Simulation summary

With GGA-PBEsol, we obtain for Se at the S position (SeS) in rhombohedral PbSnS₂ in R-3m (substitution level 1/14) (remark: doubtful) a c-axis length of 20.27 Å.
Calculations on Bi2Te3 in R-3m with DFT-LDA yield a cell volume per atom of 33 Å3/atom. Experimentally, it has a volume of 33.95 Å³/atom (diffraction).
With GGA-PBEsol, we obtain for InGaN2 in P3m1 a cell volume per atom of 13 Å3/atom.
With MACE-MPA-0 (machine-learned potential), we obtain for ZrTiSi2 in P21/m a G_Hill of 93.90 GPa, a Young's modulus (Voigt–Reuss–Hill average) of 233.0 GPa, a Hill-averaged Poisson ratio of 0.241, a vL (polycrystal) of 7.443 km/s, a transverse sound velocity vt of the polycrystalline aggregate of 4.349 km/s and an elastic Debye temperature θD of 566.0 K.
With GGA-PBE, we obtain for Ba at the Rb position (BaRb) in cubic rubidium auride in Pm-3m (Ba doping level: 6.25%) a theoretical width of the largest electronic gap close to EF of 0.305 eV and a theoretical ε(lowest unoccupied) − ε(highest occupied) of 0.000 eV.
With DFT-LDA, we obtain for Sc6InGa2N9 in P-31m a me* of 0.45 mₑ.
With MACE-MPA-0 (machine-learned potential), we obtain for Ta2VCN2 in Amm2 a bulk elastic modulus of 267 GPa.
Calculations on the (11-20) surface plane of rhombohedral MgPbSeTe in R3m (slab thickness = 6.4 Å) with GGA-PBE yield a γ_surf of 0.4 J m⁻².
With GGA-PBE, we obtain for a 2D sheet of ordered Sn₀.₅Ge₀.₅Se₁.₅S₀.₅ an ionization potential (IP) of 5.9 eV.
With MACE-MPA-0 (machine-learned potential), we obtain for a neutral native Nb interstitial (Nbᵢ) in orthorhombic BaTaNb₂O₆ in Amm2 (vs. pure elements, 30 atoms/cell) an E_f of 1.4 eV.
Calculations on tetragonal LiCoAs in P4/nmm with SCAN (remark: doubtful) yield an electronic density of states near the Fermi level (within about 0.4 eV) of 0.518 states/eV per atom.
With vdW-DF-cx, we obtain for Br at the S position (BrS) (site 2 of 3) in trigonal ordered W₀.₅Mo₀.₅S₁.₅Te₀.₅ in P3m1 (+3% biaxial strain in the (0001) plane (indexed on the ordered cell), 1 in 12) (remark: doubtful: it includes the strain energy of another functional's geometry) a substitutional energy of 1.5 eV.